## simple cubic Sb
DFT-r2SCAN results
average volume per atom: 29.6 Å³/atom
observed: volume 31.55 Å³/atom (diffraction)